Simulation summary

At the AM05 level, jeppeite (potassium hexatitanate) shows a volume of 12.6 Å3/atom. As measured, K2Ti6O13 (C2/m) has a volume of 12.73 Å³/atom (diffraction).
According to DFT (LDA), BaZnOS (barium zinc oxysulfide) (Cmcm) has a volume of 18.2 Å3/atom. Measurements on BaZnOS (Cmcm) find a volume of 19.47 Å³/atom (240 K, diffraction).
According to r2SCAN+D4, celestite (strontium sulfate) has a volume of 12.7 Å3/atom. When it is measured, the volume is 12.78 Å³/atom (diffraction).
At the optB86b-vdW level, 2H-WSe2 (P63/mmc) shows a volume of 20.6 Å3/atom. When WSe2 (P63/mmc) is measured, the volume is 20.15 Å³/atom (diffraction).
According to r2SCANh, scheelite-type europium(II) tungstate has a volume of 14.4 Å3/atom.
At the PBE0 level, rock-salt hafnium nitride (Fm-3m) shows a volume of 11.6 Å3/atom. When it is measured, the volume is 11.53 Å³/atom (diffraction).
According to r2SCAN+rVV10, Cs2Ge3Te8Zn (P212121) has a volume of 36.1 Å3/atom. In experiments on Cs2Ge3Te8Zn (P212121), the volume is 35.86 Å³/atom (293 K, diffraction).
According to r2SCAN+rVV10, tetragonal WSi2 (I4/mmm) has a volume of 13.3 Å3/atom. When it is measured, the volume is 13.48 Å³/atom (diffraction).
At the PBE0 level, chalcopyrite silver aluminum selenide shows a volume of 24.8 Å3/atom. Experimentally, AgAlSe2 (I-42d) has a volume of 23.83 Å³/atom (diffraction).
At the rVV10 level, chalcopyrite silver indium telluride shows a volume of 35.4 Å3/atom. In experiments on AgInTe2 (I-42d), the volume is 33.02 Å³/atom (diffraction).
At the r2SCAN+D4 level, B3 beryllium sulfide shows a volume of 14.3 Å3/atom.
At the DFT-PBE level, Cs3Cu2I5 (Pnma) shows a volume of 45.8 Å3/atom. Experimentally, Cs3Cu2I5 (Pnma) has a volume of 42.57 Å³/atom (diffraction).